Formula & Space group & System & Method & V/N [Å³/atom] & experiment \\
\hline
FePd$_{3}$Co$_{2}$ & Pmm2, #25 & -1% uniaxial strain along [001] & AM05 & 13 & - \\
V$_{2}$Ca$_{3}$O$_{6}$ & R-3c, #167 & - & r2SCAN meta-GGA & 12 & - \\
NbSr$_{4}$Sb$_{3}$O$_{14}$ & Cm, #8 & -2% biaxial strain in the (001) plane & SevenNet-l3i5 (machine-learned potential) & 14 & - \\
BeRb$_{4}$AsP & R3m, #160 & - & r2SCAN meta-GGA & 37 & - \\
PtIr3Ge2 & P-6m2 & - & r2SCAN meta-GGA & 15 & - \\
Ta2CoAl4 & Cm & - & DFT (PBEsol) & 15 & - \\
Bi$_{2}$Se$_{2}$Te & R3m, #160 & - & HSE06+D3 & 31 & Bi2Se2Te (R-3m): volume 29.43 Å³/atom (diffraction) \\
Si$_{3}$Ge$_{4}$ & C2/m, #12 & at 1 GPa & GFN1-xTB (tight binding) & 23 & - \\
Lu2Pt3Pd3 & Pmmm & - & r2SCAN meta-GGA & 17 & - \\
ScSiGeTaO8 & I-4m2 & +2.4% biaxial strain in the (001) plane & r2SCAN meta-GGA & 11 & - \\
In$_{3}$VTi$_{4}$ & I4/mmm, #139 & +1% uniaxial strain along [100] & HSE06 hybrid DFT & 18 & - \\
Sn$_{4}$Ag$_{3}$MgBa$_{2}$ & P-4m2, #115 & - & PET-OMat-S (machine-learned potential) & 28 & - \\